formula; space group; system; lab value; method; remark; result
24R-SiC; R3m; -; band gap = 2.73 eV (24R, indirect, exciton energy gap (exciton binding energy not added), low temperature, optical absorption and luminescence); HSE12; -; "calculated widest gap near the Fermi level 2.926 eV; calculated gap between filled and empty levels 2.926 eV"
Mg₈Al₄Ta₄SeN₁₅; P1; -; -; DFT-HSE06; -; "calculated widest gap near the Fermi level 3.089 eV; calculated gap between filled and empty levels 0.976 eV; largest spin moment on one atom 0.546 μB"
stannite-type Cu₂HgGeS₄; -; -; Cu2HgGeS4 (high-temperature orthorhombic, Pmn21): band gap = 1.6 eV; HISS; -; "calculated widest gap near the Fermi level 1.780 eV; calculated gap between filled and empty levels 1.780 eV"
lithium metasilicate; Cmc2₁; B-on-Si substitution (BSi), 1 in 6; -; DFT (LDA); -; "calculated widest gap near the Fermi level 4.926 eV; calculated gap between filled and empty levels 0.290 eV"
Cd₃Zn₂S₄Te; C2; Au-on-Cd substitution (AuCd) (site 1 of 3), 1 in 9; -; DFT-HSE06; doubtful; calculated widest gap near the Fermi level 0.747 eV
Sb₃O₄Cl; P2/c; neutral H in an interstitial position (Hᵢ), 32-atom cell; -; HLE17; doubtful: a missing or small moment may come from starting with too little spin, or none; "calculated widest gap near the Fermi level 2.324 eV; calculated gap between filled and empty levels 0.000 eV"
Hf₃TiS₅Se₃; Cm; -; -; HSE06+D3(BJ); -; "calculated widest gap near the Fermi level 1.079 eV; calculated gap between filled and empty levels 1.079 eV"
Mg₂HfO₄; Fd3̄m; N-on-O substitution (NO), 12.5% N; -; DFT-HSE06; -; "calculated widest gap near the Fermi level 3.636 eV; calculated gap between filled and empty levels 0.000 eV; net spin moment of the cell 1 μB; largest spin moment on one atom 0.672 μB"
stannite copper zinc tin sulfide; -; -; -; DFT-HSE06; -; "calculated widest gap near the Fermi level 1.210 eV; calculated gap between filled and empty levels 1.210 eV"
Ba₂RuInO₆; Fm3̄m; -; -; vdW-DF2; not the ground state; "calculated widest gap near the Fermi level 0.452 eV; calculated gap between filled and empty levels 0.452 eV"
kononovite (NaMgSO₄F); -; -; -; DFT-HSE06; -; "calculated widest gap near the Fermi level 7.962 eV; calculated gap between filled and empty levels 7.962 eV"
pyrite-type GeN₂; -; Cl-on-N substitution (ClN), 6.25% Cl; -; PBEsol+D3(BJ); -; "calculated widest gap near the Fermi level 1.016 eV; calculated gap between filled and empty levels 1.016 eV"
Cs₂ZrSe₃; Cmcm; -; -; DFT-r2SCAN; -; "calculated widest gap near the Fermi level 1.756 eV; calculated gap between filled and empty levels 1.756 eV"
SnGeSi₄; I4̄m2; neutral Ge antisite on the Si site (GeSi) (next to 2 Ge and 2 Si), 30-atom cell; -; DFT-HSE06; -; "calculated widest gap near the Fermi level 0.810 eV; calculated gap between filled and empty levels 0.810 eV"
MgZn₃O₄; Cc; neutral interstitial Zn (Znᵢ), 32-atom cell; MgZn3O4 (alloy, P63mc): band gap = 3.83 eV (film, optical absorption); HLE17; doubtful; calculated widest gap near the Fermi level 1.603 eV
Cs₂TeOF₄; Cmcm; Sb-on-Te substitution (SbTe), 1 in 4; -; DD-r2SCANH; doubtful; calculated widest gap near the Fermi level 4.735 eV
YSc₂InN₄; Cmmm; neutral O in an interstitial position (Oᵢ), 32-atom cell; -; mTASK; -; "calculated widest gap near the Fermi level 1.884 eV; calculated gap between filled and empty levels 1.884 eV"
MgZn₄Te₅; I4̄m2; -; -; DFT-HSE06; -; "calculated widest gap near the Fermi level 2.282 eV; calculated gap between filled and empty levels 2.282 eV"
Cd₄ZnSeTe₄; I4̄m2; -; -; DFT-HSE06; -; "calculated widest gap near the Fermi level 1.464 eV; calculated gap between filled and empty levels 1.464 eV"
Al2B4PAs5; Cm; neutral Al vacancy (next to 2 As and 2 P), 36-atom cell; -; r2SCAN+D3(BJ); -; "calculated widest gap near the Fermi level 0.371 eV; calculated gap between filled and empty levels 0.000 eV"
Cd₃SeTe₂; Cm; -; -; DFT-HSE06; -; "calculated widest gap near the Fermi level 1.359 eV; calculated gap between filled and empty levels 1.359 eV"
KAg₂AlF₆; R3̄; Hg-on-Al substitution (HgAl), 1 in 4; -; DFT-HSE06; -; "calculated widest gap near the Fermi level 3.430 eV; calculated gap between filled and empty levels 0.000 eV; net spin moment of the cell 1 μB; largest spin moment on one atom 0.146 μB"
RbAgO₂; Pmmm; neutral vacancy on the O sublattice (VO), 32-atom cell; -; DFT-PBEsol; -; "calculated widest gap near the Fermi level 0.477 eV; calculated gap between filled and empty levels 0.477 eV"
Zn2SiO4; P-3m1; -; Zn2SiO4 (willemite, R-3): band gap = 5.4 eV; DFT-r2SCAN; -; "calculated widest gap near the Fermi level 3.079 eV; calculated gap between filled and empty levels 3.079 eV"